DFT results

| crystal | symmetry | case | theory | remark | result | lab value |
|---|---|---|---|---|---|---|
| cubic RbRe2O6 | No. 227 | - | PET-OMat-S (machine-learned potential) | - | lowest optical phonon at the zone centre (negative if imaginary) -86.87 cm⁻¹ | - |
| hexagonal SiC | No. 186 | +1% equibiaxial strain in (0001) | GGA-PBEsol | - | mean electron mass 0.47 electron masses | unstrained SiC (phase not stated): electron mass = 0.6 m_e (mean value) |
| NiCuSe2S2 | P2/m | +1.5% uniaxial strain along [001], other dimensions held | GGA-PBE | - | density of states within about 0.2 eV of the Fermi level 0.585 states/eV per atom | - |
| rutile NbO2 | - | - | GGA-PBE | - | density 5.771 g/cm³; mean distance to the nearest neighbour 2.029 Å; lattice constant a 4.966 Å; lattice constant c 2.914 Å; mean distance from the Nb site to its 6 nearest neighbours 2.062 Å | density = 5.9 g/cm³ (rutile type), a = 4.84 Å (rutile) |
| tetragonal LiAsO2 | No. 99 | - | PBE+D3(BJ) | without LO-TO splitting | top optical phonon 596 cm⁻¹ | - |
| trigonal Sc2Ge2Te5 | No. 164 | (11-20)-plane biaxial strain: +1%, cell clamped out of plane | r²SCAN+rVV10 | - | mean distance to the nearest neighbour 2.915 Å; shortest distance from Sc to its first shell of neighbours 2.845 Å; longest distance from Sc to its first shell of neighbours 3.103 Å | - |
| orthorhombic InAl2N3 | No. 36 | -1% equibiaxial strain in (001) | r²SCAN | - | lattice constant a 9.662 Å; lattice constant b 5.555 Å; lattice constant c 5.229 Å; density 4.988 g/cm³; mean distance to the nearest neighbour 1.923 Å; shortest distance from N to its first shell of neighbours 1.877 Å | - |
| GeSi4C4Sn | R3m | - | GGA-PBE | - | density of states within about 0.2 eV of the Fermi level 0.125 states/eV per atom | - |
| Ag2Ga2SeS3 | P1 | - | PBE0 | - | calculated band gap 0.00 eV | - |
| CaF2 | Fm-3m | - | PBE+D3 | - | volume 13.8 Å³ per atom | volume = 13.50 Å³/atom (100 K, diffraction) |
| BaSrHf2O6 | Cmmm | - | MACE-MPA-0 (machine-learned potential) | - | shear modulus (Hill average) 93.96 GPa; Young's modulus (Hill average) 234.1 GPa; Poisson's ratio (Hill average) 0.246; longitudinal speed of sound in a polycrystal 5.991 km/s; transverse speed of sound in a polycrystal 3.478 km/s; elastic Debye temperature 471.3 K | - |
| β-Si3N4 | - | at a pressure of 4 GPa, P63 starting geometry | GFN1-xTB (tight binding) | - | volume 11.1 Å³ per atom | Si3N4 (P63/m) at ambient pressure: volume = 10.39 Å³/atom (150 K, diffraction) |
| trigonal VW3CN3 | No. 156 | - | GGA-PBE | - | volume 10.1 Å³ per atom | - |
| trigonal MgSnO2 | No. 156 | - | HSE06@PBE | - | calculated band gap 0.97 eV | - |
| orthorhombic WZrTi2Si8 | No. 38 | - | r²SCAN | - | density 5.596 g/cm³; mean distance to the nearest neighbour 2.509 Å; lattice constant a 7.121 Å; lattice constant b 3.551 Å; lattice constant c 13.98 Å; mean distance from the W site to its 10 nearest neighbours 2.729 Å | - |
| trigonal PdCo | No. 164 | - | LDA | - | calculated band gap 0.00 eV | Pd0.5Co0.5 (alloy): band gap = 0 eV (metallic, no gap) |
| orthorhombic AlB5N3P3 | No. 38 | - | PBE+D3(BJ) | - | energy of formation -0.09 eV per atom | - |
| trigonal W4Se7Te | No. 156 | -2.4% equibiaxial strain in (0001) | GFN1-xTB (tight binding) | - | calculated band gap 0.46 eV | - |
| rhombohedral AgCu2In | No. 166 | under an applied pressure of 4.5 GPa | GGA-PBEsol | - | density of states within about 0.2 eV of the Fermi level 0.264 states/eV per atom | - |
| GaB3N2P2 | Pmm2 | - | optB86b-vdW | - | mean electron mass 0.51 electron masses | - |
| orthorhombic La2PtAlPb2 | No. 44 | - | PET-OMAD-S (machine-learned potential) | without LO-TO splitting | top optical phonon 316 cm⁻¹ | - |
| hcp Ru | P63/mmc | -1.6% biaxial strain in the (10-10) plane | GFN1-xTB (tight binding) | without LO-TO splitting | top optical phonon 236 cm⁻¹ | - |
| monoclinic GaAlB2N4 | No. 8 | -2.4% equibiaxial strain in (001) | GGA-PBEsol | - | lattice constant a 10.26 Å; lattice constant b 2.759 Å; lattice constant c 5.032 Å; density 4.541 g/cm³; mean distance to the nearest neighbour 1.650 Å; shortest distance from N to its first shell of neighbours 1.520 Å | - |
| monoclinic TaNbO5 | No. 6 | +3% equibiaxial strain in (001) | GGA-PBEsol | - | volume 14.4 Å³ per atom | - |
| Ag3In3SnSb | Pm | - | r²SCAN | - | density of states within about 0.2 eV of the Fermi level 0.362 states/eV per atom | - |
| rutile-type RuO2 | - | - | GGA-PBE | - | volume 10.7 Å³ per atom | volume = 10.45 Å³/atom (diffraction) |
| monoclinic TaSbO5 | No. 10 | - | r²SCAN | - | density 6.679 g/cm³; mean distance to the nearest neighbour 1.927 Å; lattice constant a 3.847 Å; lattice constant b 3.811 Å; lattice constant c 13.00 Å; β of the conventional cell 93.44 ° | - |
| monoclinic Ga3Al3NP5 | No. 8 | ε_[010] = +2%, uniaxial | PBE0@PBE | - | calculated band gap 1.32 eV | - |
| orthorhombic BaPbRu2O6 | No. 44 | - | LDA | doubtful: it includes the strain energy of another functional's geometry | energy of formation -1.66 eV per atom | - |
| monoclinic W4SeTe7 | No. 6 | -1.5% equibiaxial strain in (001) | LDA | - | volume 23.7 Å³ per atom | - |
| cubic In4PN3 | No. 215 | - | r²SCAN | - | volume 17.9 Å³ per atom | - |
| Mg3ZnO4 | Pm-3m | +1.6% biaxial strain in the (001) plane | PET-MAD-S 1.6 (machine-learned potential) | - | energy relative to the unstrained cell 4.454 meV/atom; mean in-plane stress, positive in tension 4.547 GPa | - |